BiYBa$_2$O$_6$ (space group No. 201) by r2SCAN -> V/N 16 Å³/atom; vs experimental value: BiYBa2O6 (Fm-3m): volume = 15.73 Å³/atom (diffraction)
CuFe$_2$P$_4$O$_{14}$ (space group No. 14) by r2SCAN+U -> V/N 13 Å³/atom; vs experimental value: volume = 12.65 Å³/atom (298 K, diffraction)